{"compound": "Ti2CuGa intermetallic", "space_group": "P4/mmm", "method": "r2SCAN", "formation enthalpy [eV atom⁻¹]": -0.34}
{"compound": "Cu13Ag7 intermetallic", "space_group": "P1", "method": "r2SCAN", "formation enthalpy [eV atom⁻¹]": 0.11}
{"compound": "tetragonal SiS2", "space_group": "I-42d", "experiment": "SiS2 (Ibam): formation enthalpy -250 kJ/mol (298 K, thermochemical tables)", "method": "r2SCAN", "formation enthalpy [eV atom⁻¹]": -0.74}
{"compound": "MgRu2Si", "space_group": "Cmcm", "method": "r2SCAN", "formation enthalpy [eV atom⁻¹]": -0.41}
{"compound": "Zn2AsI", "space_group": "I-42d", "method": "r²SCAN+rVV10", "formation enthalpy [eV atom⁻¹]": -0.38}
{"compound": "SrTa2Sb2O9", "space_group": "Fmm2", "method": "r2SCAN", "formation enthalpy [eV atom⁻¹]": -2.59}
{"compound": "manganese iron germanide Mn3FeGe2", "space_group": "Ibam", "method": "r2SCAN", "formation enthalpy [eV atom⁻¹]": -0.16}
{"compound": "AlB2-type thorium disilicide", "experiment": "formation enthalpy -0.6015 eV/atom (hexagonal, 298 K)", "method": "r2SCAN", "formation enthalpy [eV atom⁻¹]": -0.63}
{"compound": "Zr6ZnTl intermetallic", "space_group": "P4/mmm", "method": "r2SCAN", "formation enthalpy [eV atom⁻¹]": -0.14}
{"compound": "Ca6N3ClF2", "space_group": "P-3m1", "method": "r2SCAN", "formation enthalpy [eV atom⁻¹]": -2.11}
{"compound": "Ti6Ge2C", "space_group": "P-3m1", "method": "r2SCAN", "formation enthalpy [eV atom⁻¹]": -0.47}
{"compound": "chromium germanide CrGe2", "space_group": "I4/mmm", "method": "r2SCAN", "formation enthalpy [eV atom⁻¹]": 0.21}